DFT results

formula; space group; functional; atomic volume [Å³/atom]; lab value
GeBrF; P21; r2SCAN+rVV10; 24; -
Ba2NbN3; No. 36; r2SCAN+rVV10; 18; -
LaPd2Ga3; No. 191; r2SCAN+rVV10; 18; volume = 18.29 Å³/atom (diffraction)
LaScZr; No. 187; DFT-r2SCAN; 28; -
LiSi8; No. 38; DFT-r2SCAN; 18; -
ZrTi2; No. 191; DFT-PBEsol; 19; -
BaZnH; No. 63; r2SCAN+rVV10; 25; -
SrClF; No. 62; DFT-r2SCAN; 20; SrClF (P4/nmm): volume = 19.74 Å³/atom (diffraction)
Rb2KSiHS3; No. 8; DFT (LDA); 24; -
LiSmSe2; No. 156; r2SCAN+rVV10; 26; -
Tl2IF; No. 166; r2SCAN+rVV10; 29; -
rhombohedral CsGeI3; -; r2SCAN+rVV10; 42; volume = 42.79 Å³/atom (293 K, diffraction)